Simulation summary

formula & space group & case & measured & functional & remark & result \\
\hline
orthorhombic chromium monoboride & - & -2% uniaxial strain along [010] & - & PET-OMat-S (machine-learned potential) & - & E(ε) − E(0) 5.937 meV per atom; σ (uniaxial, tension positive) -11.45 GPa \\
rubidium auride & #221 & - & volume = 34.64 Å³/atom (diffraction) & LDA & - & mean atomic volume 29.5 Å^3/atom \\
lime (CaO) & - & - & density = 3.3 g/cm³ (lime, cubic), a = 4.811 Å & r2SCAN & - & ρ 3.354 g/cm^3; average distance from each atom to its closest neighbor 2.403 Å; unit cell dimension a 4.807 Å; average distance from the Ca site to its 6 nearest neighbors 2.403 Å \\
ordered Ga0.75Al0.25Sb0.75As0.25 & #38 & +2.4% biaxial strain in the (001) plane & - & CHGNet 0.3.0 (machine-learned potential) & - & mean atomic volume 28.3 Å^3/atom \\
ordered Si0.5Ge0.5 & #8 & -1.6% biaxial strain in the (010) plane & Si0.5Ge0.5 (diamond-type random alloy, Fd-3m): highest zone-centre phonon = 490 cm⁻¹ (film, 300 K, Raman scattering) & GFN1-xTB (tight binding) & without LO-TO splitting & highest optical phonon frequency at Γ 438 cm-1 \\
4H-SiC & P63mc & +1.5% biaxial strain in the (0001) plane & unstrained SiC (3C (zinc blende), F-43m): highest zone-centre phonon = 797.5 cm⁻¹ (292 K, FTIR reflectance) & Tersoff (force field) & without LO-TO splitting & highest optical phonon frequency at Γ 976 cm-1 \\
cubic Laves phase CaPd2 & - & - & - & PBE & - & DOS within ~0.2 eV of E_F 0.567 states/eV per atom \\
YSi2TaO8 & #119 & - & - & SevenNet-0 (machine-learned potential) & - & K_0 198 GPa \\
ordered Ba0.5Sr0.5TaO3 & #123 & +1.6% uniaxial strain along [100] & - & PET-MAD-S 1.6 (machine-learned potential) & - & E(ε) − E(0) 3.514 meV per atom; σ (uniaxial, tension positive) 5.202 GPa \\
SnGe3 & P63mc & -0.5% biaxial strain in the (0001) plane & - & GFN1-xTB (tight binding) & without LO-TO splitting & highest optical phonon frequency at Γ 246 cm-1 \\
Li2LuCl5 & #87 & -2.25% uniaxial strain along [110] & - & WC & - & mean atomic volume 22.3 Å^3/atom \\
ordered In0.5Ga0.25Al0.25P0.5As0.5 & #6 & +2.4% biaxial strain in the (010) plane & - & SevenNet-0 (machine-learned potential) & - & mean atomic volume 25.5 Å^3/atom \\
PdPtSbI & #156 & - & - & r2SCAN & - & E_form -0.20 eV per atom \\
CrZrHfN3 & #107 & on the lattice of CrTiHfN3 & - & WC & - & DOS within ~0.2 eV of E_F 0.317 states/eV per atom; degree of spin polarisation around E_F -8.68 %; largest local spin magnetic moment μ_spin 2.000 μB \\
diarsenic triselenide & - & two-dimensional crystal & - & LDA & - & EA 3.80 eV \\
CsRbPdIBr5 & #44 & +1.5% shear strain between [010] and [100] & - & PBEsol & doubtful: the gap is so narrow that the bands may be crossed or inverted & calculated E_g 0.13 eV \\
AuAg2Bi2 & Cmce & - & - & r2SCAN & - & DOS within ~0.2 eV of E_F 0.418 states/eV per atom \\
AuCu & #221 & - & - & PBE & doubtful & avg. Fermi velocity v_F 10.14 10⁵ m/s \\
MnGaSe2I & #10 & - & - & PBEsol & not the ground state & E_form -0.21 eV per atom \\
MgAg4Cd2Sn & R-3m & -0.5% uniaxial strain along [0001] & - & MACE-MPA-0 (machine-learned potential) & - & E(ε) − E(0) 0.102 meV per atom; σ (uniaxial, tension positive) -0.332 GPa \\
Al5InAsSb5 & #8 & - & - & r2SCAN & - & calculated direct gap E_g,dir 0.960 eV \\
VCuCl2F & #12 & at 1.5 GPa & - & optB88-vdW+U & - & magnetic moment 0.00 μ_B/atom \\
ordered In0.625Ga0.375Se & #5 & - & - & SCAN & - & direction-averaged hole mass m_h (harmonic mean) 0.293 m_e \\
BiSbTe3 & - & two-dimensional crystal, +1.6% biaxial strain in its plane & - & HSEsol & doubtful & valence band maximum below the vacuum level 5.63 eV \\